Computed values

PBE predicts that MgNi6P4 (space group P-6m2, hexagonal) has a lattice constant a of 6.657 Å and a lattice constant c of 3.439 Å.
PBE+D3 gives AlCl3 (aluminum chloride) (space group C2/m, monoclinic) a computed band gap of 5.10 eV.
LDA gives half-Heusler hafnium nickel tin (space group F-43m, cubic) a computed band gap of 0.40 eV. As measured, it has a band gap of 0.22 eV (half-Heusler, approximate, undoped).
PBEsol predicts that ordered Mg0.25Zn0.75O (space group P3m1, trigonal) (-1.2% (0001) biaxial strain) has a computed smallest direct gap of 1.044 eV. Experimentally, Mg0.25Zn0.75O (alloy, P63mc) has a band gap of 3.83 eV (film, optical absorption).
PW91 predicts that ordered HgS0.5Se0.5 (space group R-3m, rhombohedral) has a density of states within about 0.2 eV of the Fermi level of 0.425 states/eV per atom and a mean Fermi velocity of 4.569 10⁵ m/s.
CHGNet 0.3.0 (machine-learned potential) gives NiCu9Al2 (space group P-3m1, trigonal) (pressurized to 2.5 GPa) a volume of 11.9 Å³/atom.
PBEsol predicts that ordered In2.5Ga0.5N2As (space group P31m, trigonal) (remark: without LO-TO splitting) has a highest zone-center phonon frequency of 575 cm-1.
PBEsol gives CrSi2 (chromium disilicide) (space group P6_422, hexagonal) (-1.5% (0001) biaxial strain) an energy relative to the unstrained cell of 7.832 meV/atom and a mean in-plane stress, positive in tension of -7.409 GPa.
PET-MAD-S 1.6+D3(BJ) (machine-learned potential) gives Si2CGe (space group I-42d, tetragonal) (+2% (001) biaxial strain) (remark: without LO-TO splitting) a highest zone-center phonon frequency of 667 cm-1.
PBE+D3 gives ordered Cd0.5Zn0.5Se (space group Pmc2_1, orthorhombic) a volume of 25.3 Å³/atom.
PBE predicts that ordered Ga0.5Al0.5Sb (space group P-4m2, tetragonal) has a lattice constant a of 4.401 Å, a lattice constant c of 6.209 Å, a density of 4.697 g/cm³, a mean distance to the nearest neighbour of 2.693 Å, a shortest distance from Ga to its first shell of neighbours of 2.693 Å and a longest distance from Ga to its first shell of neighbours of 2.693 Å.
GFN1-xTB (tight binding) gives ordered W0.5Mo0.5Se2 (space group P-6m2, hexagonal) (+1% (0001) biaxial strain) a volume of 19.7 Å³/atom.
PBEsol predicts that TaCrN2 (space group P4/mmm, tetragonal) (+4.5% (001) biaxial strain) has a net magnetic moment of 0.66 μB/atom.
PBEsol gives ordered Mg0.25Cd0.25Zn0.5O (space group Pm, monoclinic) (shear strain of +4.5% between the [100] and [010] directions) a hole mass (harmonic mean over directions) of 0.500 m_e, an energy relative to the unstrained cell of 2.422 meV/atom and a shear stress of 1.314 GPa.
SevenNet-0 (machine-learned potential) gives NaLaTi2O6 (sodium lanthanum titanate) (space group P4/mmm, tetragonal) a volume of 12.0 Å³/atom.
PET-OMat-S+D3(BJ) (machine-learned potential) gives a sheet of ZrS2 (remark: without LO-TO splitting) a highest zone-center phonon frequency of 358 cm-1.
MACE-MPA-0 (machine-learned potential) gives tetragonal molybdenum disilicide ((110) in-plane biaxial strain of +1.5%, no out-of-plane cell relaxation) (remark: without LO-TO splitting) a highest zone-center phonon frequency of 371 cm-1. In the lab, unstrained MoSi2 (I4/mmm) shows a highest zone-centre phonon of 440 cm⁻¹ (Raman scattering).
HSE06@PBE gives RbNaCO3 (space group P3m1) (-0.5% uniaxial strain along [0001]) a computed band gap of 4.74 eV.
r²SCAN gives beta-silver telluride (space group P2_1/c, monoclinic) a bulk modulus of 58 GPa. As measured, it has a bulk modulus of 66.48 GPa (monoclinic beta-Ag2Te, powder, 300 K, high-pressure XRD).
LDA gives Pb3GeO4 (space group Cm, monoclinic) (remark: doubtful: it includes the strain energy of another functional's geometry) a formation energy of -1.14 eV/atom.
PBEsol predicts that delafossite ScCuO2 (space group R-3m) (+2.25% shear strain between [11-20] and [1-100]) (remark: doubtful) has a hole mass (harmonic mean over directions) of 0.885 m_e.
LDA gives CaNbO2S (space group P4/mmm, tetragonal) a volume of 15.2 Å³/atom.
PBE predicts that ordered Ge0.25Si0.75O2 (space group C2/m, monoclinic) (-1% (100) biaxial strain) has a mean electron effective mass of 0.46 m_e.
PBEsol gives Ba2MgCl4I2 (space group I4/mmm) (at 1.5 GPa) a volume of 34.1 Å³/atom.
rev-vdW-DF2 gives FeTaS4 (space group P-6m2, hexagonal) (+1.5% (0001) biaxial strain) a lattice constant a of 3.295 Å, a lattice constant c of 11.55 Å, a density of 5.583 g/cm³, a mean distance to the nearest neighbour of 2.387 Å, a shortest distance from Ta to its first shell of neighbours of 2.471 Å and a longest distance from Ta to its first shell of neighbours of 2.471 Å.
PET-OMat-S (machine-learned potential) predicts that ordered In0.5Sc0.25Al0.25N (space group Cm, monoclinic) has a lowest optical phonon at the zone centre (negative if imaginary) of 93.78 cm⁻¹.
LDA gives ordered Sn0.5Si0.5O2 (space group P-42_1m, tetragonal) a volume of 9.6 Å³/atom.
LDA gives ordered MgSnSe1.5S0.5 (space group I4/mmm, tetragonal) (pressurized to 1 GPa) a volume of 22.1 Å³/atom.
PBE gives NaAu2 (space group Fd-3m, cubic) a volume of 20.9 Å³/atom. Experiment gives it a volume of 20.16 Å³/atom (diffraction).
HSE06@PBE predicts that anti-Ruddlesden-Popper Sr4P2O (space group I4/mmm, tetragonal) has a computed smallest direct gap of 2.123 eV.
SevenNet-l3i5+D3(BJ) (machine-learned potential) gives wurtzite aluminum arsenide (remark: without LO-TO splitting) a highest zone-center phonon frequency of 363 cm-1. When AlAs (zinc blende, F-43m) is measured, the highest zone-centre phonon is 363 cm⁻¹ (Raman).
PBEsol gives NiSi (space group Pmmn) (+1.2% uniaxial strain along [010]) a computed band gap of 0.00 eV. In experiments on unstrained NiSi (Pnma), the band gap is 0 eV (a metal, no gap).